sulfuryl azide fluoride (N3SO2F) (space group Cc), pressurized to 1.5 GPa
functional: HSE03
calculated band gap Eg: 5.7 eV

Na3WO3F3 (space group R3)
functional: PBEsol
bulk modulus B0: 47 GPa

calcite (calcium carbonate)
functional: MS0
atomic volume: 13 Å^3/atom
experiment: volume 12.25 Å³/atom (295 K, diffraction)

MgCdZnSe3 (space group Imm2)
functional: OFR2
atomic volume: 25 Å^3/atom

Ba3BeN2Se (space group P4/mmm)
functional: LDA
formation energy: -1.0 eV atom⁻¹

Hf2TaNi (space group P4/mmm)
functional: PBEsol
bulk modulus B0: 159 GPa

Sc3Cu4Si2 (space group P-62m), on the lattice of Sc3Zn4Si2
functional: PBEsol
intrinsic resistivity at 300 K: 27 μΩ-cm

InCu (space group P63/mmc)
functional: RPA@r²SCAN
formation energy: 0.0 eV atom⁻¹

calcium metatantalate (CaTa2O6) (space group P-31m)
functional: r2SCAN
directional harmonic mean hole mass ⟨1/mh*⟩⁻¹: 2.159 mₑ
G_VRH: 55.86 GPa
VRH-averaged elastic modulus E: 144.3 GPa
single-crystal elastic constant C11: 281.1 GPa
single-crystal elastic constant C12: 140.9 GPa

Rb2Li2ThO4 (space group C2/m), +2.25% equibiaxial strain in (010), other strain components zero
functional: r2SCAN
average nearest-neighbor distance: 2.260 Å
smallest first-neighbour distance of oxygen: 1.979 Å
longest O–neighbour distance in the first coordination sphere: 2.330 Å

IrIn6 (space group P4/mmm), pressurized to 3 GPa
functional: r2SCAN
unit-cell edge length a: 4.540 Å
c: 7.813 Å
calculated density: 9.087 g cm⁻³
average nearest-neighbor distance: 2.874 Å
smallest first-neighbour distance of indium: 2.740 Å
longest In–neighbour distance in the first coordination sphere: 3.284 Å

Cu2CaSiS4 (space group I-42m)
functional: PBEsol
single-crystal elastic constant C13: 64.23 GPa
single-crystal elastic constant C33: 59.38 GPa
single-crystal elastic constant C44: 24.49 GPa
isotropic Poisson ratio (VRH): 0.393
vL (polycrystal): 5.043 km s⁻¹
transverse sound velocity vt of the polycrystalline aggregate: 2.117 km s⁻¹